First-principles data

Within PBEsol, Ga₂Ru₃MnMoTi [Cmme] is found to have a magnetic moment of 0.12 μB per atom.
Within r2SCAN, Mn2Fe3 [Cmme] is found to have an incompressibility of 100 GPa. In the lab, Mn2Fe3 (alloy, Fm-3m) shows a bulk modulus of 123 GPa (293 K, ultrasonic pulse-echo overlap).
Within r2SCAN+U, VGa₃O₆ [C2/m] is found to have a calculated bandgap of 1.03 eV.
Within r2SCAN, GeRu2O5 [Pmn21] is found to have a density of 7.19 g/cm³, an energy relative to competing phases of 58 meV per atom, a crystal binding energy relative to isolated atoms of 5.13 eV per atom and a DOS(E_F) of 0.38 per eV per atom.
Within r2SCAN+U, TcMnO₃ [C2/c] is found to have a heat of formation of -1.83 eV per atom.
NO₂(011) [P1] was studied in r2SCAN+rVV10, where its surface energy equals 0.16 J m-2.
SnCrS₃ [R3c] was studied in r2SCAN, where its cell volume per atom equals 19.9 Å³/atom.
Sn₃PtO₅ [C2/c] was studied in r2SCAN+rVV10, where its heat of formation equals -1.65 eV per atom.
Within r2SCAN+rVV10, CdI2-type PtO₂ is found to have a cell volume per atom of 11.3 Å³/atom.
Within PBEsol, BeCo₇Si₃(0001) [R3m] is found to have a surface energy of 2.39 J m-2.
Fe2GeO4 [Fd-3m] (start: HSE06) was studied in spin-polarised G₀W₀@HSE06, where its separation between the conduction band edge and the lowest unoccupied d level in G₀W₀ starting from HSE06 equals 1.33 eV.
Mg3B2I12 [P-3] was studied in HSE06, where its calculated smallest valence-to-conduction band separation at the same k-point equals 3.87 eV.
Within r2SCAN+U+rVV10, CrWF7 [P-1] is found to have a cell volume per atom of 13.1 Å³/atom.
Within r2SCAN, ZrOS [Pnma] is found to have a cell volume per atom of 14.8 Å³/atom. Measurements on ZrOS (P213) find a volume of 15.40 Å³/atom (diffraction).
Within r2SCAN, SnCu₆ [P-3] is found to have a calculated bandgap of 0.00 eV.
AlSi₂Bi [R3m] was studied in r2SCAN+rVV10, where its magnetic moment equals 0.00 μB per atom.